{"compound": "hexagonal close-packed rhodium metal", "system": "(0001) facet, 10.8 Å film", "method": "GGA-PBEsol", "surface energy [J/m2]": 2.3}
{"compound": "NbO4V", "space_group": "I-4m2", "system": "(100) facet, 5.8 Å film", "method": "GGA-PBEsol", "mean distance to the nearest neighbour [Å]": 1.882, "distance between the film's outermost nuclei [Å]": 4.912, "shortest distance between two atoms [Å]": 1.748}
{"compound": "zinc-blende CdTe", "space_group": "F-43m", "system": "(110) surface, 6.8 Å film", "method": "Stillinger-Weber (force field)", "surface energy [J/m2]": 0.6}
{"compound": "ordered Hf0.25Zr0.75O2", "space_group": "I-42m", "system": "neutral native zirconium interstitial, 24-atom cell, from the pure elements", "method": "GGA-PBEsol", "defect formation energy [eV]": 2.5}
{"compound": "fcc lanthanum", "space_group": "Fm-3m", "system": "substitutional yttrium, 1 in 27", "method": "WC", "remark": "doubtful: it includes the strain energy of another functional's geometry", "substitution energy [eV]": 0.3}
{"compound": "CoFe7", "space_group": "Im-3m", "system": "substitutional manganese on the cobalt site, 1 in 4", "method": "GGA-PBE", "substitution energy [eV]": 0.6}
{"compound": "orthorhombic nickel germanide", "space_group": "Pnma", "system": "(001) facet, 11.5 Å film", "method": "GGA-PBEsol", "work function [eV]": 4.5}
{"compound": "ZrTiN2", "space_group": "P4/mmm", "system": "neutral Ti-on-Zr antisite, 32-atom cell", "method": "GGA-PBE", "density of states within about 0.4 eV of the Fermi level [states/eV per atom]": 0.430}
{"compound": "rock-salt hafnium monocarbide", "system": "(001) facet, 7.0 Å film", "method": "GGA-PBEsol", "density of states within about 0.2 eV of the Fermi level [states/eV per atom]": 0.172}
{"compound": "VNiSi", "space_group": "F-43m", "method": "WC", "density of states within about 0.2 eV of the Fermi level [states/eV per atom]": 1.319, "mean Fermi velocity [10⁵ m/s]": 1.297, "spin polarisation near the Fermi level [%]": 87.07, "largest spin moment on one atom [μB]": 0.829}
{"compound": "L12 FePd3", "space_group": "Pm-3m", "method": "LDA (VWN)", "net moment [μB/atom]": 1.1, "measured": "saturation moment per atom 1.1 μB (magnetic induction)"}
{"compound": "gamma-GaSe", "space_group": "R3m", "system": "sheet, 3 layers", "method": "r²SCAN+D3(BJ)", "electron affinity [eV]": 3.7, "measured": "GaSe (phase not stated): electron affinity 3.35 eV"}